Simulation summary

DFT-r2SCAN run on orthorhombic W3Ge2Si4 [Fmm2], biaxially strained by -0.8% in the (010) plane finished: a-axis length = 4.561 Å, length of lattice vector b = 13.84 Å, length of lattice vector c = 7.863 Å, density ρ = 10.83 g/cm³, mean distance to the closest neighbouring atom = 2.594 Å, shortest Si nearest-neighbour distance = 2.569 Å
rVV10 run on monoclinic VHfAs2Cl2 [P2/m], at a pressure of 0.5 GPa finished: a-axis length = 6.000 Å, length of lattice vector b = 3.315 Å, length of lattice vector c = 8.059 Å, density ρ = 6.080 g/cm³, mean distance to the closest neighbouring atom = 2.528 Å, average Hf-site bond length (8 nearest neighbors) = 2.782 Å
DFT-PBEsol run on trigonal WTiCN [P-3m1], biaxially strained by +1.5% in the (0001) plane finished: a-axis length = 2.956 Å, length of lattice vector c = 10.90 Å, density ρ = 10.38 g/cm³, mean distance to the closest neighbouring atom = 2.163 Å, shortest W nearest-neighbour distance = 2.163 Å, maximum first-shell W–neighbour separation r_max = 2.229 Å
DFT-PBEsol run on cubic TaCoW2 [F-43m] (remark: not the ground state) finished: a-axis length = 6.208 Å, density ρ = 16.87 g/cm³, mean distance to the closest neighbouring atom = 2.688 Å, shortest W nearest-neighbour distance = 2.688 Å, maximum first-shell W–neighbour separation r_max = 2.688 Å
DFT-r2SCAN run on orthorhombic IrHf2NbO8 [Cmm2] finished: a-axis length = 6.742 Å, length of lattice vector b = 6.761 Å, length of lattice vector c = 6.279 Å, density ρ = 8.936 g/cm³, mean distance to the closest neighbouring atom = 2.012 Å
r²SCAN+D3(BJ) run on orthorhombic Hg2TeO3 [Pma2], at a pressure of 0.5 GPa finished: a-axis length = 11.23 Å, length of lattice vector b = 5.841 Å, length of lattice vector c = 3.504 Å, density ρ = 8.329 g/cm³, mean distance to the closest neighbouring atom = 1.993 Å, shortest O nearest-neighbour distance = 1.865 Å [measured: Hg2TeO3 (Pma2): a = 10.576, b = 5.958, c = 3.749 Å (diffraction, on the paper's own axes); Hg2TeO3 (magnolite, Pma2) at ambient pressure: density 8.108 g/cm³ (calculated from X-ray cell)]
DFT-r2SCAN run on orthorhombic CdGeAs2 [Aem2], biaxially strained by -0.8% in the (100) plane finished: a-axis length = 8.480 Å, length of lattice vector b = 8.315 Å, length of lattice vector c = 11.46 Å, density ρ = 5.503 g/cm³, mean distance to the closest neighbouring atom = 2.464 Å, shortest Cd nearest-neighbour distance = 2.588 Å [measured: unstrained CdGeAs2 (chalcopyrite, I-42d): density 5.6 g/cm³ (pycnometric)]
PBE+D3(BJ) run on In4TeSeS2 [P3m1] finished: a-axis length = 4.032 Å, length of lattice vector c = 16.50 Å, density ρ = 5.219 g/cm³, mean distance to the closest neighbouring atom = 2.649 Å
DFT-PBE run on Cd3HgTe4 [Pm], -3% uniaxial strain along [010] finished: a-axis length = 7.700 Å, length of lattice vector b = 4.534 Å, length of lattice vector c = 8.180 Å, density ρ = 6.096 g/cm³, mean distance to the closest neighbouring atom = 2.845 Å, shortest Cd nearest-neighbour distance = 2.840 Å
rev-vdW-DF2 run on rhombohedral Ge3Bi2Te6 [R3m], biaxially strained by -1.6% in the (0001) plane finished: a-axis length = 4.209 Å, length of lattice vector c = 65.08 Å, density ρ = 6.991 g/cm³, mean distance to the closest neighbouring atom = 2.950 Å, shortest Te nearest-neighbour distance = 2.820 Å, maximum first-shell Te–neighbour separation r_max = 3.260 Å [measured: unstrained Ge3Bi2Te6 (R3m): density 7.15 g/cm³ (directly measured density); unstrained Ge3Bi2Te6 (R3m): a = 4.273 Å (powder X-ray diffraction)]
DFT-PBEsol run on monoclinic CaTiCd4Sb4 [P2/m], +1.2% [010] uniaxial strain finished: a-axis length = 7.161 Å, length of lattice vector b = 4.776 Å, length of lattice vector c = 7.591 Å, density ρ = 6.553 g/cm³, mean distance to the closest neighbouring atom = 2.896 Å, shortest Ca nearest-neighbour distance = 3.148 Å
DFT-PBEsol run on hexagonal close-packed Zn finished: a-axis length = 2.609 Å, length of lattice vector c = 4.772 Å, density ρ = 7.718 g/cm³, mean distance to the closest neighbouring atom = 2.609 Å, shortest Zn nearest-neighbour distance = 2.609 Å, maximum first-shell Zn–neighbour separation r_max = 2.822 Å [measured: a = 2.665, c = 4.947 Å (293 K), density 7200 kg/m³ (approximate value)]